Calculations on N8 Pb3 Si3 in P-6, No. 174 with PBEsol yield an atomic volume of 13.7 Å^3/atom.
With rev-vdW-DF2, we obtain for Mo3 Nb1 Se6 Te2 in P3m1, No. 156 an atomic volume of 22.0 Å^3/atom.
Calculations on ordered ScAs0.5Sb0.5 in R-3m, No. 166 (-0.75% biaxial strain in the (10-10) plane) with PBEsol yield an atomic volume of 21.9 Å^3/atom.
Calculations on Ga1 Ni5 P1 in P4/mmm, No. 123 (+1.6% biaxial strain in the (100) plane) with PBEsol yield an atomic volume of 11.3 Å^3/atom.
With PBEsol, we obtain for Al1 Co2 Ta1 in Fm-3m, No. 225 an atomic volume of 12.8 Å^3/atom.
With rev-vdW-DF2, we obtain for S3 Se2 Te1 Zr3 in P3m1, No. 156 (+1.6% biaxial strain in the (0001) plane) an atomic volume of 25.0 Å^3/atom.
With rev-vdW-DF2, we obtain for L12 YPd3 an atomic volume of 17.3 Å^3/atom. When YPd3 (Pm-3m) is measured, the volume is 16.83 Å³/atom (diffraction).
Calculations on Bi1 In2 Sb1 in P21/m, No. 11 with PBEsol yield an atomic volume of 28.3 Å^3/atom.
With rVV10, we obtain for C15H15N3O2 in P-1 (at 1 GPa) an atomic volume of 8.5 Å^3/atom. Experiment gives C15H15N3O2 (P-1) at ambient pressure a volume of 9.46 Å³/atom (120 K, diffraction).
Calculations on Fe1 Ga1 Y1 in P4/nmm, No. 129 with PBEsol yield an atomic volume of 18.3 Å^3/atom.
With rev-vdW-DF2, we obtain for SnTeS4 in P-1 an atomic volume of 23.9 Å^3/atom.
With PET-MAD-S 1.6 (machine-learned potential), we obtain for Ba2 Bi1 O6 Ta1 in C2/m, No. 12 an atomic volume of 15.7 Å^3/atom.
With r2SCAN+D3(BJ), we obtain for C1 O2 in R-3c, No. 167 (at 1 GPa) an atomic volume of 12.6 Å^3/atom. As measured, C1 O2 (Pa-3) at ambient pressure has a volume of 14.82 Å³/atom (150 K, diffraction).
With PBEsol, we obtain for KScTe2 in R-3m an atomic volume of 31.2 Å^3/atom.
With HSE06, we obtain for Cd2 S1 Se2 Zn1 in Cmc21, No. 36 (+1.2% uniaxial strain along [100]) an atomic volume of 25.8 Å^3/atom.
Calculations on Ru3Co in Imm2 with HSE06 yield an atomic volume of 13.0 Å^3/atom.
With PBEsol, we obtain for Ag9 Cu1 in P4/m, No. 83 (+3% biaxial strain in the (100) plane) an atomic volume of 16.4 Å^3/atom.
Calculations on tetragonal YNbO4 in I41/a, No. 88 (+1% biaxial strain in the (001) plane) with r2SCAN yield an atomic volume of 12.5 Å^3/atom. Experiment gives unstrained YNbO4 (C2/c) a volume of 12.36 Å³/atom (diffraction).
Calculations on Cd12 W1 in Im-3, No. 204 with PBEsol yield an atomic volume of 20.6 Å^3/atom.
With r2SCAN, we obtain for Nb1 O6 Ta1 V1 in P42nm, No. 102 (remark: not the ground state) an atomic volume of 11.5 Å^3/atom.
With PET-OMat-S (machine-learned potential), we obtain for ordered CdTe0.75S0.25 in Pm-3m, No. 221 an atomic volume of 27.0 Å^3/atom.
With HSE06, we obtain for Al4 Ga1 N2 P4 Sb1 in Cm, No. 8 an atomic volume of 17.9 Å^3/atom.
With PBEsol, we obtain for Ir1 Ni5 in P-62m, No. 189 (-0.75% biaxial strain in the (0001) plane) an atomic volume of 11.0 Å^3/atom.
Calculations on Al1 Au1 S2 in P42/m, No. 84 with HSE06 yield an atomic volume of 29.4 Å^3/atom.